[DFT (PBE)] AuHgSn8 [C222]: formation enthalpy = 0.00 eV per atom
[TPSS] beta-quartz SiO2, uniaxial [0001] strain of +1% (remark: doubtful): directionally averaged hole effective mass (harmonic mean) = 2.613 m₀
[B3LYP] rhombohedral BaTiO3, at p = 15 GPa: calculated band gap = 3.64 eV [experiment: BaTiO3 (P4mm) at ambient pressure: band gap 3.1 eV (single crystal)]
[DFT (r2SCAN)] WVN2 [P4/mmm, no. 123] (remark: doubtful): spin polarization near the Fermi level = 10.00 %, maximum local spin moment = 1.720 Bohr magnetons
[DFT (PBEsol)] MoWN2 [Pmm2]: cell volume per atom = 10.0 Å^3/atom
[MACE-MPA-0 (machine-learned potential)] Cu2GaAl2 [P3m1]: formation enthalpy = -0.14 eV per atom
[DFT (PBE)] KScCd2F8 [Cm]: shortest center-to-vertex distance in the Sc coordination polyhedron = 1.929 Å, longest Sc bond length in the first coordination shell = 2.082 Å
[MACE-MPA-0 (machine-learned potential)] Ni3Cu3Sn2 [Pm, no. 6]: wavenumber of the lowest-lying optical phonon at the Brillouin zone centre (negative if imaginary) = 93.15 cm^-1
[DFT (r2SCAN)] ZrTiN2 [R-3m]: cell volume per atom = 10.8 Å^3/atom
[PET-OMat-S (machine-learned potential)] TaCrN2 [P-6m2] (remark: not the ground state): formation enthalpy = -0.77 eV per atom
[rigid-ion Morse (force field)] NiCr2O4 [Fd-3m, no. 227], biaxially strained by +1.5% in the (001) plane: cell volume per atom = 10.6 Å^3/atom [experiment: unstrained NiCr2O4 (Fd-3m): volume 10.24 Å³/atom (302 K, diffraction)]
[DFT (PBEsol)] Ru4GeSi3 [R3, no. 146], uniaxial [0001] strain of +4.5% (remark: doubtful: the gap is so narrow that the bands may be crossed or inverted): calculated direct band gap = 0.164 eV
[MACE-MPA-0 (machine-learned potential)] TiHf2NbSi4 [Pmmm, no. 47]: wavenumber of the lowest-lying optical phonon at the Brillouin zone centre (negative if imaginary) = -88.72 cm^-1
[PW91] KCaI3 [P4/mbm]: formation enthalpy = -1.82 eV per atom
[SCAN] ZrNbC [P2/m, no. 10], in the TaNbC lattice: calculated band gap = 0.00 eV
[DFT (r2SCAN)] Ir2NiGe2Si [P3m1, no. 156] (remark: doubtful: it includes the strain energy of another functional's geometry): formation enthalpy = -0.07 eV per atom
[GW (G0W0 from PBEsol)] wurtzite MgTe [P6_3mc, no. 186], biaxially strained by +3% in the (10-10) plane: calculated band gap = 3.16 eV [experiment: unstrained MgTe (β, wurtzite, P63mc): band gap 3.49 eV (direct)]
[DFT (PBEsol)] In3GaH12 [R-3m]: GH = 22.15 GPa, Hill-averaged Young's modulus = 52.36 GPa, c11 = 58.99 GPa, c12 = 12.98 GPa, c13 = 9.72 GPa
[PET-OMat-S (machine-learned potential)] AgS4Br [I4_1/a, no. 88] (remark: doubtful: it relaxed to a cell whose proportions differ from the given one's by over 8%): formation enthalpy = 0.26 eV per atom
[DFT (PBEsol)] La8N4S3Se3 [Pm]: cell volume per atom = 24.4 Å^3/atom
[DFT (PBEsol)] Sr2F3Cl [R3m, no. 160]: electron effective mass m* = 0.49 m₀
[DFT (PBE)] zinc-blende InN: cell volume per atom = 16.1 Å^3/atom [experiment: InN (P63mc): volume 15.39 Å³/atom (diffraction)]
[SevenNet-0+D3(BJ) (machine-learned potential)] rock-salt GaN [Fm-3m, no. 225], biaxially strained by -1.5% in the (001) plane: total energy per atom referenced to zero strain = 3.405 meV atom⁻¹, average in-plane normal stress (+ tensile, − compressive) = -3.890 GPa
[DFT (r2SCAN)] Hf2WVO8 [Cmmm, no. 65], biaxially strained by +1% in the (100) plane: a = 6.685 Å, b lattice parameter = 6.831 Å, c = 6.343 Å, mass per unit volume = 8.252 g/cm3, nearest-neighbor distance averaged over all atoms = 1.979 Å, shortest center-to-vertex distance in the Hf coordination polyhedron = 2.028 Å
[PBE+rVV10L] LuCuSn [P6_3mc, no. 186], biaxially strained by -1.6% in the (10-10) plane: electronic density of states near the Fermi level (within about 0.2 eV) = 0.157 states/eV per atom
[PBE+D3(BJ)] AgSbF2Br2 [P4mm, no. 99]: electronic density of states near the Fermi level (within about 0.2 eV) = 0.090 states/eV per atom
[RPBE] Al3B5Ge [Amm2, no. 38] (remark: doubtful: it includes the strain energy of another functional's geometry): formation enthalpy = 0.28 eV per atom
[HSE06@PBE] Hf4S7Se [P3m1, no. 156], biaxially strained by -1.5% in the (0001) plane: calculated direct band gap = 1.629 eV
[DFT (PBE)] CuBC [P-6m2, no. 187]: cell volume per atom = 8.6 Å^3/atom
[DFT (LDA)] Sn5MgO6 [P4mm, no. 99]: directionally averaged hole effective mass (harmonic mean) = 1.308 m₀
[DFT (PBE)] HfZrO4 [Pc, no. 7]: electron effective mass m* = 1.40 m₀
[DFT (PBEsol)] MnTe [Cmc2_1, no. 36], uniaxial [010] strain of -0.75%: longest Te bond length in the first coordination shell = 2.665 Å